rhombohedral RbZn₄P₃ [#166] / PBEsol+U / average electron effective mass 0.29 m_e
cubic RbTaF₆ [#225] / r2SCAN meta-GGA / lowest zone-center optical phonon frequency (negative if imaginary) 15.75 cm-1 / orientationally averaged electronic relative permittivity εr,∞ 1.656 / polarization-averaged long-wavelength refractive index 1.287 / optical anisotropy Δn (ne − no) 0.000
ThCr2Si2-type GdIr₂Si₂ / r2SCAN meta-GGA / volume 16.6 A^3/atom
tetragonal KLiCdSe₂ [#119], on the lattice of KLiMgSe2 / r2SCAN0 / calculated minimum direct band gap 3.322 eV
orthorhombic CaGaAlSe₄ [#63] / DFT (PBEsol) / maximum phonon frequency at Γ (simulation cell) 382.6 cm-1
tetragonal AgCo₇ [#123] / DFT (PBEsol) / bulk modulus 209 GPa
rhombohedral SrGa₂P₂ [#166] / DFT (PBEsol) / heat of formation -0.68 eV atom⁻¹
cubic LaAlF₆ [#225] / HSE06 hybrid DFT / calculated minimum direct band gap 9.294 eV
tetragonal LaPdMnGe₂ [#119] / DFT (PBEsol) / vt (polycrystal) 2.540 km/s / Debye characteristic temperature from elastic data 318.0 K
orthorhombic Sr₃ZnO₄ [#65] / revTPSS / calculated minimum direct band gap 1.961 eV
RbHS [P21/m] / r2SCAN meta-GGA / calculated energy gap 3.67 eV
monoclinic AlVO₄ [#12] / M05-2X / calculated minimum direct band gap 7.324 eV
delafossite AgAlO2 [R-3m], +1.5% shear strain between [0001] and [11-20] / HSE06 hybrid DFT / calculated energy gap 2.80 eV [experiment: unstrained AgAlO2 (R-3m): optical gap = 3.6 eV (powder, diffuse reflectance)]
corundum-type In₂O₃ [#167], +1.5% biaxial strain in the (11-20) plane / r2SCAN+D3(BJ)+SOC / E_strained − E_unstrained 4.390 meV per atom / average in-plane stress (σxx + σyy)/2 (tensile > 0) 3.638 GPa
orthorhombic GaAl₃N₃P [#38], at 15 GPa / ωB97X / volume 11.8 A^3/atom
cubic WCo₂ [#227], on the lattice of TaCo2 / PBEsol+SOC / net spin moment 0.56 Bohr magnetons per atom